Simulation summary

At the r2SCAN level, Gd4PdO7 [C2/m] shows a volume of 13.8 Å³ per atom.
According to r2SCAN, Sr2ZnH6 [Fm-3m] has a volume of 11.8 Å³ per atom.
At the r2SCAN level, Mo₂Tc₃Ga₃Ge₇ [I4mm, #107] shows a volume of 14.6 Å³ per atom.
At the r2SCAN level, LaCoSi2 [Cmcm] shows a volume of 17.9 Å³ per atom.
According to r2SCANh, 4H-ZnS [P63mc] has a volume of 19.6 Å³ per atom. Measurements on it find a volume of 19.81 Å³/atom (4-layer polytype, diffraction).
According to PBE, BaB₂Se₆ [Cmce, #64] has a volume of 26.4 Å³ per atom. Measurements on BaB2Se6 (Cmce) find a volume of 24.85 Å³/atom (diffraction).
At the r2SCAN+rVV10 level, half-Heusler lanthanum platinum bismuthide shows a volume of 27.4 Å³ per atom.
According to r2SCAN, CaMnPF [P4/nmm] has a volume of 16.3 Å³ per atom.
At the HSE06 level, SrSm₂BeO₅ [P222₁, #17] shows a volume of 12.3 Å³ per atom.
According to r2SCAN, Ti₃NiGa₂ [P-6m2, #187] has a volume of 15.2 Å³ per atom.
According to r2SCAN, Na₂Mn(SO₄)F₂ [P-1, #2] has a volume of 12.6 Å³ per atom.
According to r2SCANh, LiAlP₂ [C222₁, #20] has a volume of 17.8 Å³ per atom.
At the PBE level, FeAlF₅ [Immm, #71] shows a volume of 12.3 Å³ per atom. In the lab, it shows a volume of 11.71 Å³/atom (diffraction).
According to r2SCAN, Ba2LuBiO6 [R-3] has a volume of 15.5 Å³ per atom.
At the r2SCAN+D4 level, ordered NbI₃.₅Br₀.₅ [Cc, #9] shows a volume of 36.5 Å³ per atom.
According to r2SCAN, NiFeSe₄ [P2₁/c, #14] has a volume of 17.1 Å³ per atom.
At the r2SCAN level, TiTa₂N₂ [R-3m, #166] shows a volume of 11.8 Å³ per atom.
According to PBE, CsBCl₄ [F-43m, #216] has a volume of 35.5 Å³ per atom.
According to PBE, Mn5Si3-type Y₅Si₃ has a volume of 24.7 Å³ per atom.
According to optB86b-vdW, platinum disulfide [P6₃mc, #186] has a volume of 19.3 Å³ per atom. In the lab, PtS2 (P-3m1) shows a volume of 18.26 Å³/atom (diffraction).
According to r2SCAN+rVV10, Li3GdF6 [P21/m] has a volume of 10.6 Å³ per atom.
According to r2SCAN, LiTlF₄ [P3, #143] has a volume of 11.0 Å³ per atom.
At the r2SCAN level, SrCaPt [Pnma, #62] shows a volume of 28.4 Å³ per atom.
According to r2SCAN+U, CoIBr [Cc, #9] has a volume of 35.2 Å³ per atom.